HfTaNbC2 (C2) by r2SCAN+SOC -> calculated E_gap 0.00 eV
ZnHgS2 (Pmn21) by LDA (VWN) -> calculated E_gap 0.31 eV
HgCd2S2Se (R3m) by HISS+SOC -> calculated E_gap 1.21 eV
InAlO3 (R3m), at a pressure of 12 GPa by DFT-HSE06 -> calculated E_gap 4.31 eV
La2NBi (P4/nmm) by r2SCAN+SOC -> calculated E_gap 0.00 eV
tetragonal BaO2 (I4/mmm) by evGW0@r2SCAN -> calculated E_gap 4.25 eV
TaP (I41md), +0.8% biaxial strain in the (001) plane by DFT-HSE06 -> calculated E_gap 0.00 eV; vs expt.: unstrained TaP (I41md): band gap = 0 eV (metallic, no gap)
SrRhSb (P63/mmc) by DFT-HSE06 -> calculated E_gap 0.00 eV